formula	space group	system	theory	remark	result	lab value
orthorhombic Zr₂MgN₃	No. 71	-	r²SCAN, from the optical spectrum	-	ωp,intra 5.05 eV	-
L12 Ni₃Si	-	(110) facet, without spin polarization	r2SCAN	-	surface energy per unit area 2.55 J m⁻²	-
bixbyite-type Fe₂O₃	-	-	r²SCAN+U	-	calculated electronic band gap 2.12 eV	band gap = 1.9 eV (β)
tetragonal Be₄SiAs₂Se₃	No. 119	-	r2SCAN	-	magnetization M 0.00 μB/atom	-
hexagonal AlGaY	No. 194	(112̄0) facet	PBEsol	-	work function 4.22 eV	-
trigonal WRh₂O₆	No. 150	-	r²SCAN+U	-	bulk modulus B0 226 GPa	-
orthorhombic AlGaBeO₄	No. 62	temperature: 300, mass of: Ga, mass: 27.0	Boltzmann equation in r²SCAN, with Ga's mass set to 27	-	wave-like tunneling fraction of the lattice thermal conductivity at 300 K from the Boltzmann transport equation in r2SCAN with the mass of one element altered 3.48 %; four-phonon contribution to the total scattering rate of heat-carrying phonons at 300 K with one element's mass modified (BTE, r2SCAN) 3.0 %; Λ50 at 300 K (phonon BTE, r2SCAN, mass of one element changed) 41.1 nm; κL along a at 300 K (BTE, r2SCAN, one element's mass modified) 14.63 W m⁻¹ K⁻¹; b-direction κph at 300 K from the Peierls–Boltzmann equation at the r²SCAN level, with one element assigned a different atomic mass 26.46 W m⁻¹ K⁻¹; κph ∥ c (300 K, phonon BTE, DFT-r2SCAN, modified mass for one element) 28.07 W m⁻¹ K⁻¹	-
tetragonal SnIn₂ZnAs₄	No. 121	-	HSE06	-	calculated electronic band gap 0.38 eV	-
Ta3Cr8Al	P3m1	-	r2SCAN	-	mass density 10.18 g cm⁻³; energy above the convex hull of competing phases 148 meV per atom; cohesive energy per atom 4.54 eV/atom; D(EF) 0.51 per eV per atom	-
trigonal Mo₇Mn₂Zn₃Mg₃ON₁₄	No. 156	-	r2SCAN	-	mass density 7.09 g cm⁻³; energy above the convex hull of competing phases 14 meV per atom; D(EF) 0.04 per eV per atom	-
orthorhombic Ga₂Cd₃As₂Se₂S	No. 31	-	r2SCAN	-	ε∞ (r2SCAN) 8.42	-
Zn3GaAl5	P3m1	-	r2SCAN	-	logarithmic average phonon frequency ω_log in r2SCAN 16.0 meV; intrinsic London penetration depth calculated with r²SCAN 27 nm; intrinsic coherence length ξ0 from r²SCAN 1299 nm; r2SCAN product λ⟨ω²⟩ of EPC constant and mean square phonon frequency 252 meV²	-
tetragonal AlGaCdSiAs₄	No. 82	-	r²SCANh, of the electrons alone, at long wavelengths	-	birefringence δ 0.000; optical index n 3.182	-
Ba2ZrTeO6	Fm-3m	-	r2SCAN	-	E_form -2.69 eV/atom	-
orthorhombic ReO₂	No. 60	-	r²SCAN+rVV10	-	volume 10.3 Å^3/atom	volume = 10.41 Å³/atom (diffraction)
tetragonal Nb₉TaO	No. 123	-	r2SCAN	-	magnetization M 0.00 μB/atom	-
hexagonal RuLi₂Si₃	No. 194	(213̄0) facet	r2SCAN	-	surface energy per unit area 0.94 J m⁻²	-
rhombohedral AlCrB₂O₆	No. 148	-	r²SCAN+U	the magnetic order is undecided	magnetization M 0.30 μB/atom	-
monoclinic Al₄MgCaC₄	No. 10	wavelength: 405, thickness: 400, diameter: 20, bias: 0.8, gap: HSE06, bands: semilocal	HSE06, without spin-orbit coupling	-	calculated band gap energy Eg of the photodiode material 2.03 eV	-
tetragonal CuTlO	No. 142	-	r²SCAN+U	-	volume 18.5 Å^3/atom	-
Fe2CoRh	Pmma	(100) surface	r2SCAN	-	work function 4.80 eV	-
monoclinic LiGe	No. 10	(110) facet	r2SCAN	-	work function 3.84 eV	-
tetragonal SnHgSrBa	No. 129	-	r²SCANh	-	magnetization M 0.00 μB/atom	-
rhombohedral Ru₃CoSb₉Te₃	No. 146	temperature: 300, grain: 50	Boltzmann equation in r²SCAN	-	average κL at 300 K (BTE, r2SCAN) 10.98 W m⁻¹ K⁻¹; lowest principal lattice thermal conductivity at 300 K from the phonon Boltzmann equation with r2SCAN force constants 10.76 W m⁻¹ K⁻¹; max-to-min anisotropy ratio of the phonon thermal conductivity at 300 K from r²SCAN BTE calculations 1.06; average phonon linewidth-to-frequency ratio at 300 K from the Boltzmann transport equation with r2SCAN 0.33 %; fractional contribution of intermode tunnelling to κph at T = 300 K from the phonon Boltzmann equation in r2SCAN 0.82 %; average lattice thermal conductivity at 300 K for a grain size of 50 nm (r2SCAN) 3.2 W m⁻¹ K⁻¹	-
Hg3ZnAu8O16	P-4	-	Meep, on r²SCAN+rVV10 with the gap of HSE06	-	flat-lens zone efficiency η under 633 nm illumination 76 %	-
orthorhombic CoNi₂CsO₆	No. 63	-	r²SCAN+U	-	elastic shear modulus 34 GPa; elastic modulus 89 GPa	-
triclinic RuFeCs₄O₆	No. 2	-	r²SCAN+U	-	mass density 5.15 g cm⁻³; energy above the convex hull of competing phases 29 meV per atom	-
monoclinic Bi₂Te₃·4H₂O	No. 8	-	optB86b-vdW	-	mass density 4.92 g cm⁻³; energy above the convex hull of competing phases 24 meV per atom	-
rhombohedral Zr₆CrI₁₂	No. 148	-	r2SCAN	-	bulk modulus B0 14 GPa	-
TiMo2	I4/mmm	-	r2SCAN	-	E_form -0.15 eV/atom	-
rock-salt ZnO	No. 225	-	r2SCAN	-	mass density 6.95 g cm⁻³; energy above the convex hull of competing phases 101 meV per atom	density = 6.91 g/cm³ (rock salt)
orthorhombic TlGeTe₂	No. 55	(230) facet	r²SCAN+rVV10	may be polar	surface energy per unit area 0.26 J m⁻²	-